Computed values

MnFePd$_3$Ni$_3$ [Amm2], -0.75% uniaxial strain along [010] | DFT (PBE) | density of states N(E) averaged over approximately E$_F$ ± 0.2 eV 0.701 states/eV per atom | spin polarization near the Fermi level -49.35 % | largest local spin magnetic moment μ$_{spin}$ 3.674 μ_B | energy relative to the unstrained structure 0.314 meV/atom | σ (uniaxial, tension positive) -1.031 GPa
AgSbV$_2$O$_6$ [R3] | optB88-vdW | calculated band gap 0.00 eV
SnCdSeTe [R3m], on the lattice of SnGeSeTe | rVV10 | mean distance to the closest neighbouring atom 2.980 Å | Cd-site bond length averaged over the 6 nearest neighbours 3.023 Å
RuNiAl$_2$ [P4/mmm], -1.6% biaxial strain in the (001) plane | DFT (PBE) | lattice constant a 2.954 Å | unit-cell parameter c 5.800 Å | density 7.013 g/cm^3 | mean distance to the closest neighbouring atom 2.541 Å | shortest Al nearest-neighbour distance 2.539 Å | maximum distance from Al to its first-shell neighbors 2.954 Å
ordered Cd$_{0.5}$Hg$_{0.5}$S [P3m1], +0.75% biaxial strain in the (0001) plane | DFT (PBEsol) | energy relative to the unstrained structure 0.721 meV/atom | mean biaxial stress (tension positive) 0.717 GPa
HfTi$_2$VO$_8$ [Pmmm], +3.6% shear strain between [010] and [001] | CHGNet 0.3.0 (machine-learned potential) | energy relative to the unstrained structure 1.562 meV/atom | tangential stress 1.236 GPa
Al$_6$Se$_5$S, two-dimensional crystal, +0.5% biaxial strain in its plane | HSEsol | VBM depth below vacuum 6.50 eV
Sr$_4$V$_3$O$_{10}$ [I4/mmm], -1% biaxial strain in the (001) plane | SevenNet-l3i5 (machine-learned potential) | V/N 12.7 Å³ per atom
WMo$_3$S$_4$Se$_4$ [Pm], +1% biaxial strain in the (001) plane | DFT (PBE) | direction-averaged hole mass m$_h$ (harmonic mean) 0.823 mₑ
MgSnAs$_2$ [P3m1] | PBE+D3 (remark: doubtful: it includes the strain energy of another functional's geometry) | heat of formation -0.29 eV per atom
ordered MoS$_{0.5}$Se$_{1.5}$ [Imm2], -1% biaxial strain in the (010) plane | rev-vdW-DF2 (remark: doubtful) | effective mass of electrons 0.54 mₑ
nickel trialuminide [R-3m], -0.75% biaxial strain in the (0001) plane | DFT (PBEsol) | V/N 14.1 Å³ per atom
CuF [F-43m] | DFT (r2SCAN) | heat of formation -0.96 eV per atom
gadolinium sesquioxide [P-4m2] | DFT (PBEsol) | V/N 15.9 Å³ per atom [experiment: Gd2O3 (Ia-3): volume = 15.70 Å³/atom (diffraction)]
Sn4GeSTe4 [R3m], +2% biaxial strain in the (11-20) plane | DFT (PBE) | lattice constant a 4.435 Å | unit-cell parameter c 56.30 Å | density 5.753 g/cm^3 | mean distance to the closest neighbouring atom 2.974 Å | shortest S nearest-neighbour distance 2.818 Å | maximum distance from S to its first-shell neighbors 3.307 Å
Mo2Se3Te [P3m1], -0.75% biaxial strain in the (0001) plane | PBE+D3(BJ) | V/N 20.5 Å³ per atom
GaBAsSb [Pmm2], +1.5% uniaxial strain along [100] | DFT (PBE) | energy relative to the unstrained structure 1.631 meV/atom | σ (uniaxial, tension positive) 1.699 GPa
CdZnSeTe [R3m] | SevenNet-0 (machine-learned potential) | V/N 29.7 Å³ per atom
Ti$_3$C$_2$Ge MAX phase, -2.4% biaxial strain in the (0001) plane | DFT (PBE) | density of states N(E) averaged over approximately E$_F$ ± 0.4 eV 0.323 states/eV per atom | energy relative to the unstrained structure 18.80 meV/atom | mean biaxial stress (tension positive) -10.34 GPa
SnGeS2 [P21/m] | rev-vdW-DF2 | density 4.635 g/cm^3 | mean distance to the closest neighbouring atom 2.520 Å | lattice constant a 4.306 Å | unit-cell parameter b 3.857 Å | unit-cell parameter c 11.02 Å | interaxial angle β in the conventional cell 90.30 deg
CuFeCl$_4$, two-dimensional crystal, +1% biaxial strain in its plane | SevenNet-l3i5 (machine-learned potential) | energy relative to the unstrained structure 0.879 meV/atom | mean in-plane stress (σ$_{xx}$ + σ$_{yy}$)/2 (negative in compression) 0.373 N/m
K$_4$ZnP$_2$ [R-3m] | DFT (PBEsol) | density 2.025 g/cm^3 | mean distance to the closest neighbouring atom 2.809 Å | lattice constant a 5.577 Å | unit-cell parameter c 25.92 Å | Zn-site bond length averaged over the 2 nearest neighbours 2.195 Å [experiment: a = 5.664 Å (single crystal, single-crystal X-ray diffraction)]
PdCdP$_4$ [Pc] | PET-MAD-S 1.6 (machine-learned potential) | bulk modulus B$_0$ 76 GPa
RuPd$_2$NiSi$_4$ [Pm], -1.2% uniaxial strain along [100] | DFT (PBEsol) | lattice constant a 5.531 Å | unit-cell parameter b 3.151 Å | unit-cell parameter c 6.184 Å | density 7.472 g/cm^3 | mean distance to the closest neighbouring atom 2.368 Å | shortest Ni nearest-neighbour distance 2.324 Å